| Formula | Symmetry | System | Method | Remark | Result | lab value |
|---|---|---|---|---|---|---|
| ordered YSi<sub>0.75</sub>Ge<sub>0.25</sub> | Cm | - | revTPSS | - | calculated band gap 0.00 eV | - |
| GeMg<sub>3</sub>O<sub>8</sub>Zn<sub>3</sub> | C2/m | - | r2SCAN+D3(BJ)-ATM | - | highest zone-centre vibration of the computed cell 621.7 cm⁻¹; energy of mixing from Mg6GeO8 and Zn6GeO8 in the Fm-3m structure -1.859 meV/atom | - |
| ordered ZrTa<sub>0.5</sub>Nb<sub>0.5</sub>Ge | Immm | - | DFT (r2SCAN) | - | lattice constant a 3.838 Å; lattice constant b 3.898 Å; lattice constant c 14.95 Å; density 8.935 g/cm³; mean distance to the nearest neighbour 2.773 Å; mean distance from Zr to its 5 nearest neighbours 2.811 Å | - |
| ceria (CeO<sub>2</sub>) | Fm-3m | -1% (001) biaxial strain | DFT (PBEsol) | without LO-TO splitting | highest zone-center phonon frequency 452 cm-1 | unstrained CeO2 (fluorite, Fm-3m): highest zone-centre phonon 465 cm⁻¹ |
| InAl2SbAs2 | Immm | - | DFT (PBEsol) | - | lowest optical phonon at the zone centre (negative if imaginary) -99.47 cm⁻¹ | - |
| NbTiC | Pmmn | - | SCAN+rVV10 | doubtful: it includes the strain energy of another functional's geometry | formation energy -0.64 eV/atom | - |
| Ba<sub>5</sub>In | P4/mmm | - | r2SCAN+SOC | - | volume 57.3 Å³/atom | - |
| AlNiO<sub>6</sub>Pr<sub>2</sub> | R-3 | - | HSE12s | doubtful: the run may have ended in a false, metastable or unconverged electronic or spin state | largest spin moment on one atom 1.745 μB | - |
| Al<sub>2</sub>MoPt<sub>3</sub> | P4/mmm | - | DFT (PBEsol) | - | calculated band gap 0.00 eV | - |
| Ag<sub>3</sub>Ni | I4/mmm | - | DFT (PBEsol) | - | volume 15.0 Å³/atom | - |
| AlGaTe<sub>3</sub> | Cc | -2% (100) biaxial strain | hybrid DFT (HSE06) | - | longest distance from Te to its first shell of neighbours 2.687 Å; strain normal to the (100) plane 0.669 % | - |
| ZrAuGa | F-43m | +0.75% uniaxial strain along [001] | DFT (PBEsol) | - | calculated band gap 0.56 eV | - |
| AgAl<sub>2</sub>NaS<sub>4</sub> | I-4 | +2% (001) biaxial strain | DFT (PBEsol) | - | volume 21.6 Å³/atom | - |
| RbK2P | Fm-3m | - | PET-MAD-S 1.6 (machine-learned potential) | - | lowest optical phonon at the zone centre (negative if imaginary) 74.91 cm⁻¹ | - |
| Cu<sub>3</sub>Pt | Cmmm | with the lattice vectors of PtPd<sub>3</sub> | DFT (LDA) | - | density of states within about 0.2 eV of the Fermi level 0.428 states/eV per atom; mean Fermi velocity 5.993 10⁵ m/s | - |
| CCo<sub>2</sub>NiSc | P4/mmm | - | DFT (LDA) | - | density of states within about 0.4 eV of the Fermi level 0.677 states/eV per atom | - |